First-principles data

When Mg3Nb6O11 (P-3m1) is calculated with r2SCAN (remark: By 300 K the gap moves by over half of itself, which is too much for a theory of second order), the r2SCAN band gap at 300 K is 0.26 eV. When scheelite-type CaWO4 is calculated with r2SCAN, the r2SCAN band gap at 300 K is 3.76 eV. We ran r2SCAN on In3AlP4 (P-43m) and found that its r2SCAN band gap at 300 K is 1.52 eV. When In3AlP4 (alloy, P63mc) is measured, the band gap is 2.05 eV (nanostructure, 300 K, cathodoluminescence). When Sc4C3 (I-43d) is calculated with r2SCAN, the r2SCAN band gap at 300 K is 0.56 eV. When Y3ScO6 (R-3) is calculated with r2SCAN, the r2SCAN band gap at 300 K is 4.49 eV.